Calculated properties

rVV10 run on Ga4Se3S (space group P-6m2), neutral Se vacancy (site 3 of 3), 48-atom cell, from the pure elements finished: formation enthalpy = 2.53 eV
rVV10 run on VPtSe4 (space group C2/m) finished: net magnetic moment μ = 0.17 Bohr magnetons per atom
DFT-PBEsol run on Sc2InSe(11-20) (space group P6_3/mmc, no. 194), 3.6 Å thick finished: surface energy = 1.05 J/m2
rVV10 run on MgZn2Sn5O8 (space group Pmm2, no. 25) finished: hole eff. mass (directional harmonic avg.) = 1.455 m₀, E_mix (ref. Mg3Sn5O8 and Zn3Sn5O8, both P4mm) = 0.102 meV per atom
vdW-DF2 run on MgSc2Se(11-20) (space group R-3m, no. 166), 9.0 Å thick (remark: doubtful: it includes the strain energy of another functional's geometry) finished: surface energy = 0.77 J/m2
r2SCAN+rVV10 run on orthorhombic antiperovskite Sr3SiO finished: computed widest DOS gap near the Fermi level EF = 0.547 eV, computed occupied-unoccupied gap = 0.547 eV; vs experimental value: band gap = 0.84 eV (powder, diffuse reflectance)
RS-DDH run on ZrSn3S7Se (space group Pm, no. 6), neutral sulfur vacancy (site 6 of 7), supercell of 36 atoms finished: computed widest DOS gap near the Fermi level EF = 1.300 eV, computed occupied-unoccupied gap = 1.300 eV
r2SCAN+rVV10 run on TaW3Se7Te (space group P3m1), Bi substituting for Te, 1 in 4 finished: a = 3.337 Å, unit-cell edge length c = 26.80 Å, avg. dopant–NN distance (3 neighbors) = 3.026 Å, ΔV/V (per-atom volumes) = -0.289 %
DFT-PBEsol run on CaAuBiSe3 (space group P2_1/m, no. 11) finished: average volume per atom = 24.6 Å^3/atom
PBEsol+DMFT run on TmNiSb (space group F-43m) finished: maximum PM-phase persistent d-shell moment = 0.029 μ_B, largest unscreened (instantaneous) d-shell local moment = 0.950 μ_B
r2SCAN+SOC run on Y2SbTe(110) (space group P4/mmm, no. 123), 9.2 Å thick (remark: doubtful: it includes the strain energy of another functional's geometry) finished: surface energy = 0.51 J/m2
DFT-HSE06 run on hexagonal gadolinium oxide, strontium incorporated on the gadolinium sublattice, 1 out of 12 finished: computed widest DOS gap near the Fermi level EF = 5.092 eV, computed occupied-unoccupied gap = 0.000 eV, M_tot per cell = 76 μ_B, largest local spin magnetic moment μ_spin = 6.918 μ_B; vs experimental value: undoped Gd2O3 (bixbyite, Ia-3): band gap = 5.3 eV
DFT-r2SCAN run on LiAlSi (space group F-43m), Ge substituting for Si, 1 in 16 finished: a = 5.921 Å, avg. dopant–NN distance (8 neighbors) = 2.573 Å, ΔV/V (per-atom volumes) = 0.162 %
DFT-PBEsol run on MnNi4 (space group C2/m) finished: net magnetic moment μ = 0.34 Bohr magnetons per atom; vs experimental value: Ni0.8Mn0.2 (alloy): saturation moment per atom = 0.43 μB (96 K, at elevated temperature, not extrapolated to 0 K, magnetization)
rev-vdW-DF2 run on VPt2S3Se3 (space group Cm, no. 8), nanosheet, number of layers: 2 (remark: doubtful) finished: work function = 5.00 eV
DFT-r2SCAN run on In2AlN3 (space group P6_3mc, no. 186) finished: computed widest DOS gap near the Fermi level EF = 0.828 eV, computed occupied-unoccupied gap = 0.828 eV
DFT-r2SCAN run on Mg2InN, (11-20) slab, about 8 Å thick, orientation given in the ordered crystal's axes, with aluminum in place of the outermost indium (remark: doubtful) finished: density of states N(E) averaged over approximately EF ± 0.2 eV = 0.208 states/eV per atom
DFT-r2SCAN run on LaPdGa (space group P31m), Zn substituting for Ga, 1 in 9 finished: a = 7.304 Å, unit-cell edge length c = 4.227 Å, avg. dopant–NN distance (6 neighbors) = 2.835 Å, ΔV/V (per-atom volumes) = 0.015 %
DFT-r2SCAN run on GdHg(110) (space group Pm-3m, no. 221), 15.7 Å thick finished: computed band gap = 0.00 eV
rev-vdW-DF2 run on PbB2O3F2 (space group P31m), sheet, 1 layer finished: formation energy from the elements = -2.32 eV atom⁻¹
DFT-r2SCAN run on Ba2SrBr6 (space group P31m, no. 157) finished: a = 8.493 Å, unit-cell edge length c = 4.707 Å
DFT-PBEsol run on Ta5W4Co (space group P4/mmm, no. 123) finished: average volume per atom = 16.0 Å^3/atom
HSEsol run on Cu2GeTe3 (copper germanium telluride) (space group Cm, no. 8) finished: computed band gap = 0.00 eV
DFT (LDA) run on In2SnO5 (space group Cmcm, no. 63), lead incorporated on the indium sublattice, 1 out of 8 (remark: doubtful: it includes the strain energy of another functional's geometry) finished: substitution energy E_sub = 2.04 eV
DFT (LDA) run on SnSi5CGe5 (space group Pmm2, no. 25) finished: density of states N(E) averaged over approximately EF ± 0.4 eV = 0.127 states/eV per atom
DFT-HSE06 run on SnGe13 (space group P1, no. 1), arsenic incorporated on the germanium sublattice (site 12 of 13), 1 out of 26 finished: density of states N(E) averaged over approximately EF ± 0.4 eV = 0.158 states/eV per atom
MACE-MPA-0 (machine-learned potential) run on HfZrO4 (HZO) (space group Pc, no. 7), (010)-oriented surface, 5.0 Å thick finished: surface energy = 1.30 J/m2
DFT-r2SCAN run on Au2CuSn3 (space group Cmcm), (010) surface, 11.2 Å film finished: density of states N(E) averaged over approximately EF ± 0.2 eV = 0.467 states/eV per atom
DFT-r2SCAN run on CrMn2Si (space group Fm-3m), Cd substituting for Mn, 1 in 16 finished: substitution energy E_sub = 3.67 eV
DFT-HSE06 run on ScCrAs2(11-20) (space group R-3m, no. 166), 3.8 Å thick finished: density of states N(E) averaged over approximately EF ± 0.2 eV = 0.198 states/eV per atom, degree of spin polarisation around EF = 99.79 %, largest local spin magnetic moment μ_spin = 3.383 μ_B
DFT-HSE06 run on FeAlGe(001) (space group P4/nmm, no. 129), 5.5 Å thick finished: work function = 3.96 eV
DFT-r2SCAN run on Ti5CuSb3 (space group P6_3/mcm, no. 193), germanium incorporated on the antimony sublattice, 1 out of 12 finished: a = 8.114 Å, unit-cell edge length c = 5.461 Å, avg. dopant–NN distance (9 neighbors) = 2.770 Å, ΔV/V (per-atom volumes) = -0.996 %